Computed values

GeSi2O6 (C2, #5), uniaxial [001] strain of +2.4%, laterally clamped | HSE06@PBE | calculated Eg^dir: 6.795 eV
AlB3P4 (Imm2, #44) | PBE+D3(BJ) (remark: doubtful) | average DOS within approximately ±0.2 eV of the Fermi level: 0.048 states/eV per atom
CoAl (P63/mmc, #194), ferromagnetic (11-20) planes stacked antiferromagnetically | DFT (PBE) | magnetization M: 0.00 Bohr magnetons per atom
LiAlSe2 (Pna21, #33) | DFT (PBEsol) | heat of formation: -1.06 eV per atom
MoWN2 (P4/mmm) | PET-OMat-S (machine-learned potential) | VRH shear modulus G: 84.87 GPa | modulus of elasticity (Hill average): 236.4 GPa | elastic tensor component C11: 472.6 GPa | elastic tensor component C12: 371.9 GPa | elastic tensor component C13: 256.3 GPa | elastic tensor component C33: 595.1 GPa
RuCo3NiSi10 (Cm, #8), pressure: 4 GPa | DFT (r2SCAN) | ρ_calc: 5.353 g/cm3 | volume change: -2.031 %
MnFeAlAs (P21), -1% uniaxial strain along [100] | PET-OMat-S (machine-learned potential) | ΔE vs. the undeformed cell: 0.698 meV atom⁻¹ | uniaxial stress (tension positive): -1.742 GPa
WMo3N4 (P-3m1), -2.25% uniaxial strain along [0001] | DFT (r2SCAN) | unit-cell edge length a: 2.864 Å | cell parameter along the c axis: 11.21 Å | ρ_calc: 11.01 g/cm3 | average nearest-neighbour interatomic distance: 2.151 Å | min. N–1NN distance: 2.131 Å | maximum first-shell bond length around nitrogen: 2.196 Å
Mg5Zn2O7 (C2/m), -1.5% biaxial strain in the (100) plane | DFT (PBE) | electron effective mass: 0.30 m_e
LaAgTa2O7 (I-4m2, #119), ε_[110] = -2%, uniaxial | r²SCAN+D3(BJ) (remark: doubtful) | directionally averaged hole effective mass (harmonic mean): 4.640 m_e
R8 Sn (R-3), at 2.5 GPa | DFT (PBE) | unit-cell edge length a: 11.26 Å | cell parameter along the c axis: 6.516 Å | ρ_calc: 6.616 g/cm3 | average nearest-neighbour interatomic distance: 2.850 Å | average distance from the Sn site to its 4 nearest neighbors: 2.881 Å; vs expt.: Sn (β (white), I41/amd) at ambient pressure: density = 7.31 g/cm³ (293 K)
1T-NbTe2 (P-3m1, #164), +1.5% isotropic strain within the (0001) plane | vdW-DF-C09 (remark: without LO-TO splitting) | highest optical phonon frequency at Γ: 251 cm⁻¹; vs expt.: unstrained NbTe2 (monoclinic distorted 1T, C2/m): highest zone-centre phonon = 254.1 cm⁻¹ (Raman spectroscopy)
InGa2AlO6 (Cm), +0.75% biaxial strain in the (010) plane | HSE06@PBE | calculated band gap: 3.51 eV
CrVO4-type PVO4 (Cmcm) | DFT (PBE) (remark: not the ground state) | mean atomic volume: 11.1 Å³/atom; vs expt.: volume = 10.65 Å³/atom (diffraction)
InGaSeTe (Fmmm, #69) | PET-MAD-S 1.6 (machine-learned potential) | heat of formation: -0.47 eV per atom
cubic HfO2 (Fm-3m, #225) | PW91 (remark: doubtful: it includes the strain energy of another functional's geometry) | heat of formation: -3.42 eV per atom; vs expt.: HfO2 (monoclinic, P21/c): formation enthalpy = -1144.7 kJ/mol, or -3.9547 eV/atom (298 K)
demicheleite-(I) (BiSI) (Pnma, #62), ε_[100] = -3%, uniaxial | r²SCAN+D3(BJ) | directionally averaged hole effective mass (harmonic mean): 1.516 m_e | ΔE vs. the undeformed cell: 2.770 meV atom⁻¹ | uniaxial stress (tension positive): -0.943 GPa
CdHg3Se2Te2 (Pm, #6), (001) in-plane biaxial strain of -3.6%, no out-of-plane cell relaxation | Stillinger-Weber (force field) | ΔE vs. the undeformed cell: 26.52 meV atom⁻¹ | mean in-plane stress (negative in compression): -3.971 GPa
ZrMn6Si6 (P6/mmm) | DFT (PBE) | mean atomic volume: 12.9 Å³/atom
PtRuNi2Si4 (Pm, #6) | DFT (PBEsol) | average DOS within approximately ±0.2 eV of the Fermi level: 0.242 states/eV per atom
Zr2CO (Imma, #74) | DFT (PBEsol) (remark: doubtful: it includes the strain energy of another functional's geometry) | relative energy vs. R-3m ordering: 38.12 meV atom⁻¹
TaW2Nb2 (I4/mmm), on the lattice of TaW2Mo2 | PBE+SOC | average DOS within approximately ±0.2 eV of the Fermi level: 0.721 states/eV per atom
RbAg3Fe4F12 (Pm, #6) | PBE+U | magnetization M: 0.00 Bohr magnetons per atom
HfSiC2 (R3m) | RPBE (remark: doubtful: it includes the strain energy of another functional's geometry) | heat of formation: -0.05 eV per atom
WS2, atomically thin sheet | MACE-MPA-0 (machine-learned potential) (remark: without LO-TO splitting) | highest optical phonon frequency at Γ: 421 cm⁻¹
Ru4CoSiP2 (Pbam, #55) | DFT (PBE) | mean atomic volume: 13.1 Å³/atom
Rb2GeSe3 (C2/m), +3% biaxial strain in the (001) plane | DFT (PBEsol) | mean atomic volume: 35.3 Å³/atom; vs expt.: unstrained Rb2GeSe3 (C2/m): volume = 33.99 Å³/atom (diffraction)
rock-salt CsCl (Fm-3m), +2% biaxial strain in the (001) plane, other dimensions held | DFT (PBEsol) | ΔE vs. the undeformed cell: 3.254 meV atom⁻¹ | mean in-plane stress (negative in compression): 0.670 GPa
Mg3ZnSe4 (R-3m, #166), sheared by +2.25% between the [0001] and [1-100] axes | DFT (PBEsol) | ΔE vs. the undeformed cell: 1.291 meV atom⁻¹ | shearing stress: 0.936 GPa
orthorhombic VSO5 | DFT (r2SCAN) | magnetization M: 0.00 Bohr magnetons per atom
Hf2ZrSe6, sheet | DFT (r2SCAN) (remark: doubtful: it includes the strain energy of another functional's geometry) | heat of formation: -1.54 eV per atom
hexagonal Na3Sb (P63/mmc), at 1 GPa | GW (G0W0@PBE) | calculated Eg^dir: 1.065 eV; vs expt.: Na3Sb (hexagonal, P63/mmc): band gap = 1.1 eV (n-type photocathode)